Calculated properties

r²SCAN predicts that rhombohedral BaZrB2O6 (R-3c) has a slope of ω(P) for the highest-energy phonon of 7.2 cm-1/GPa, a Grueneisen coefficient of the highest-lying vibrational mode of 0.50, a minimum Grüneisen coefficient of vibrational modes with wavenumbers of at least 50 cm-1 of -3.2 and a modulus of volume elasticity of 86 GPa. r2SCAN+rVV10 predicts that rhombohedral Sr2N (R-3m) has a slope of ω(P) for the highest-energy phonon of 11.3 cm-1/GPa, a Grueneisen coefficient of the highest-lying vibrational mode of 0.80, a minimum Grüneisen coefficient of vibrational modes with wavenumbers of at least 50 cm-1 of 0.62 and a modulus of volume elasticity of 27 GPa. When it is measured, the bulk modulus is 33 GPa (synchrotron powder XRD in a diamond-anvil cell at room temperature).